Computed values

Calculations on Hg₂Se₃TeZn₂ (Pm, monoclinic) (at p = 8 GPa) with DFT (PBEsol) yield a volume of 22.3 Å³/atom. Calculations on a sheet of WSnS3Se with HSE03 yield a calculated band gap of 0.00 eV. Calculations on corundum divanadium trioxide with revTPSS yield a net moment of 0.45 μB/atom. Calculations on AlGa₂InP₄ (Amm2, orthorhombic) ((100)-plane biaxial strain: -3%) with GW (G0W0@PBE) yield a calculated band gap of 1.54 eV. Calculations on Al₂In₃N₅ (R3m, rhombohedral) (cell parameters taken from In₃Ga₂N₅) with DFT (PBE) yield a mean electron mass of 0.06 m_e. Calculations on As₂GaIn (P3m1, trigonal) (+1.5% biaxial strain in (11-20), no Poisson relaxation) with DFT (PBEsol) yield a lowest optical phonon at the zone centre (negative if imaginary) of 46.64 cm⁻¹. Calculations on Mo₃O₁₂W (Pm, monoclinic) ((001)-plane biaxial strain: +4.5%) with HSE06@PBE yield a calculated band gap of 3.61 eV. With DFT (PBEsol), we obtain for zinc indate (Pnma, orthorhombic) (at p = 6 GPa) a volume of 12.2 Å³/atom. With optB88-vdW, we obtain for Li₃NbS₄ (P-43m, cubic) a volume of 26.9 Å³/atom. Calculations on Al₃InN₄ (Cm, monoclinic) (+1.5% uniaxial deformation along [010]) with DFT (PBEsol) yield a calculated smallest direct gap of 2.273 eV. Calculations on PtSeTe (P3m1) (+1.2% uniaxial strain along [11-20]) with MACE-MPA-0 (machine-learned potential) (remark: doubtful: it relaxed to a cell whose proportions differ from the given one's by over 8%) yield a volume of 23.9 Å³/atom. Calculations on Mn₂SSe (P-6m2, hexagonal) (-2% uniaxial deformation along [1-100]) with DFT (PBEsol) yield a lattice constant a of 3.461 Å, a lattice constant c of 5.954 Å, a density of 5.880 g/cm³, a mean distance to the nearest neighbour of 2.458 Å, a shortest distance from Se to its first shell of neighbours of 2.553 Å and a longest distance from Se to its first shell of neighbours of 2.568 Å. Calculations on SrCa3Zn2N4 (Amm2) (-0.75% biaxial strain in the (001) plane) with DFT (PBEsol) (remark: doubtful) yield a hole mass (harmonic mean over directions) of 0.771 m_e. With DFT (PBE), we obtain for Al₂Ti (I4/mmm, tetragonal) a volume of 16.3 Å³/atom. Measurements on Al2Ti (Cmmm) find a volume of 16.09 Å³/atom (diffraction). Calculations on Hf3Nb3C4 (P3m1) with DFT (PBEsol) yield an energy of formation of -0.61 eV/atom. Calculations on Ba2SnTiO6 (P4/mmm) (+4.5% biaxial strain in the (001) plane) with DFT (PBE) yield a lattice constant a of 6.064 Å, a lattice constant c of 4.014 Å, a density of 6.043 g/cm³, a mean distance to the nearest neighbour of 2.224 Å, a shortest distance from Ti to its first shell of neighbours of 2.007 Å and a longest distance from Ti to its first shell of neighbours of 2.083 Å. With DFT (PBEsol), we obtain for B₂GeNi₂Y (I4/mmm, tetragonal) a resistivity times mean free path, ρλ (along c) of 12.00 10⁻¹⁶ Ω m². With r2SCAN+D3(BJ), we obtain for AsBInP (Pmm2, orthorhombic) (remark: doubtful) a density of states within about 0.2 eV of the Fermi level of 0.039 states/eV per atom. Calculations on Ca₃Pb (Pm-3m, cubic) ((110)-plane biaxial strain: -2%) with DFT (PBEsol) yield an energy relative to the unstrained cell of 6.246 meV/atom and a mean in-plane stress, positive in tension of -1.587 GPa. Calculations on 1T-HfSe2 (P-3m1) (+3% biaxial strain in the (0001) plane, other dimensions held) with GW (G0W0@PBEsol) yield a calculated smallest direct gap of 2.039 eV. In experiments on unstrained HfSe2 (1T, P-3m1), the smallest direct gap is 2.02 eV (reflectivity). Calculations on BaBi₂Pb (P4/mmm, tetragonal) with DFT (PBEsol) yield a density of states within about 0.2 eV of the Fermi level of 0.664 states/eV per atom, a shear modulus (Hill average) of 19.31 GPa, a Young's modulus (Hill average) of 50.36 GPa, an elastic constant C11 of 58.61 GPa, an elastic constant C12 of 32.32 GPa and an elastic constant C13 of 34.36 GPa. Calculations on Al2AsSb (P3m1) with DFT (PBE) (remark: without LO-TO splitting) yield a top optical phonon of 347 cm-1. Calculations on Ag2In4Sn (I4mm) with DFT (PBEsol) yield a lattice constant a of 3.209 Å, a lattice constant c of 30.95 Å, a density of 8.271 g/cm³, a mean distance to the nearest neighbour of 3.027 Å, a shortest distance from Ag to its first shell of neighbours of 2.836 Å and a longest distance from Ag to its first shell of neighbours of 3.577 Å. With DFT (PBE), we obtain for a two-dimensional (2D) nanosheet of MoSe₄W (+4.5% equibiaxial in-plane strain) a calculated smallest direct gap of 1.205 eV.